Compound, Space group, Method, Cell volume per atom [Å³/atom], measured
La₂Ni₄CuGe₃, P-4m2, DFT-r2SCAN, 16.8, -
NiTe2, P63mc, r²SCAN+rVV10, 23.3, NiTe2 (P-3m1): volume 22.94 Å³/atom (diffraction)
BaNiSbH₂, P6₃/mmc, DFT-r2SCAN, 17.2, -
K2BaYF8, I-4m2, DFT-r2SCAN, 17.5, -